When BaBi2HfO6 (barium bismuth hafnium oxide) (No. 146) is calculated with PET-MAD-S 1.6 (machine-learned potential), the V/N is 16.3 Å^3/atom.
We ran r2SCAN on PtCo3Ga4 (R3) (spins alternating (0001) planes) and found that its V/N is 13.2 Å^3/atom.
When Ni3InSnS2 (R-3m) (-0.75% biaxial strain in the (0001) plane) is calculated with PET-MAD-S 1.6 (machine-learned potential), the V/N is 16.0 Å^3/atom.
When ScOF (P21/c) is measured, the volume is 11.46 Å³/atom (diffraction). We ran HSE06 on ScOF (R-3m) and found that its V/N is 10.8 Å^3/atom.